DFT results

According to PW91, NiAs2O6 [P-31m, No. 162] has a net moment of 0.22 μB per atom.
At the PET-OMat-S (machine-learned potential) level, MnFeC2O6 [R-3, No. 148] (under biaxial strain of +3% in the (0001) plane, other dimensions fixed) shows an energy relative to the unstrained cell of 15.42 meV/atom and a mean in-plane stress, positive in tension of 7.292 GPa.
At the DFT (PBEsol) level, Ba2PbNbO6 [P4/mmm, No. 123] shows a volume of 15.4 Å³ per atom.
At the rev-vdW-DF2 level, TaReTe4 [P-6m2, No. 187] shows a density of states within about 0.2 eV of the Fermi level of 0.811 states/eV per atom.
At the rVV10 level, β-MgCl2 [P-3m1] shows a mean electron mass of 0.36 electron masses.
At the DFT (PBE) level, AlWCo6 [P-6m2] shows a density of 10.14 g/cm³, a mean distance to the nearest neighbour of 2.502 Å, a lattice constant a of 5.095 Å, a lattice constant c of 4.112 Å and a mean distance from the Al site to its 12 nearest neighbours of 2.539 Å.
At the revPBE level, SnSi5C6 [Cm, No. 8] ((001) in-plane biaxial strain of -1%) shows a theoretical smallest direct gap of 1.548 eV.
According to MACE-MPA-0 (machine-learned potential), Li2PbSiO4 [P3121, No. 152] has an energy of formation of -2.28 eV per atom.
According to r2SCAN meta-GGA, a sheet of WMo3O12 (remark: doubtful) has an ionization potential of 8.34 eV.
At the PET-MAD-S 1.6 (machine-learned potential) level, ordered Cd0.5Zn0.5S [P-4m2, No. 115] (constrained to the CdZnSe2 lattice) shows a bulk modulus of 34 GPa.
At the PBE+D3(BJ) level, Al2SbBr [Cm, No. 8] (constrained to the Ga2SbBr lattice) shows a theoretical band gap of 0.44 eV.
At the optB88-vdW level, In2Al5BN8 [P3m1, No. 156] shows a mean electron mass of 0.31 electron masses.
According to GFN1-xTB (tight binding), ordered InP0.5As0.5 [P-4m2, No. 115] ([110]–[001] shear strain: +4.5%) has an energy relative to the unstrained cell of 4.052 meV/atom and a shear stress of 1.083 GPa.
According to MACE-MPA-0 (machine-learned potential), CaCu5-type GdCo5 has an energy of formation of -0.09 eV per atom.
According to PET-OMat-S (machine-learned potential), TaSi5C6 [P3m1, No. 156] ((0001) in-plane biaxial strain of +2%) has a volume of 11.5 Å³ per atom.
According to DFT (PBEsol), Li3VS4 [P-43m, No. 215] has a Poisson's ratio (Hill average) of 0.287, a longitudinal speed of sound in a polycrystal of 3.562 km/s, a transverse speed of sound in a polycrystal of 1.946 km/s and an elastic Debye temperature of 219.4 K.
At the r2SCAN meta-GGA level, γ-Fe (remark: doubtful: the cell is unstable against strain in DFT) shows an elastic constant C11 of 89.88 GPa, an elastic constant C12 of 191.9 GPa and an elastic constant C44 of 63.22 GPa. When Fe (Fm-3m) is measured, the C11 is 154 GPa (γ (fcc), single crystal, 1428 K, adiabatic, approximate), the C12 is 122 GPa (fcc, 1428 K) and the C44 is 77 GPa (γ (fcc), single crystal, 1428 K, adiabatic, approximate).
According to DFT (PBEsol), HfGeSi2O8 [I-4m2, No. 119] has a lattice constant a of 6.393 Å, a lattice constant c of 5.996 Å, a density of 5.898 g/cm³, a mean distance to the nearest neighbour of 1.707 Å, a shortest distance from Hf to its first shell of neighbours of 2.053 Å and a longest distance from Hf to its first shell of neighbours of 2.257 Å.
According to PET-OMat-S (machine-learned potential), ordered ZrGe0.25Si1.75 [C2, No. 5] has a lowest optical phonon at the zone centre (negative if imaginary) of 91.16 cm⁻¹.
At the DFT (PBE) level, In2Bi [P6/mmm, No. 191] shows a lowest optical phonon at the zone centre (negative if imaginary) of -39.10 cm⁻¹.
At the rigid-ion Morse (force field) level, BaTiO3 [Amm2, No. 38] (uniaxially strained by -1.5% along [001]) (remark: doubtful) shows a volume of 12.7 Å³ per atom. In the lab, unstrained BaTiO3 (Amm2) shows a volume of 12.85 Å³/atom (diffraction).
At the DFT-LDA level, ordered CdSe0.4Te0.6 [C2/m, No. 12] (remark: doubtful) shows a density of states within about 0.2 eV of the Fermi level of 0.366 states/eV per atom.
According to RPBE, filled skutterudite CaFe4Sb12 (constrained to the SrFe4Sb12 lattice) has a net moment of 0.11 μB per atom.
According to Stillinger-Weber (force field), Cd3Hg2S2Te3 [Cm] (+3% biaxial strain in the (001) plane) has a volume of 30.9 Å³ per atom.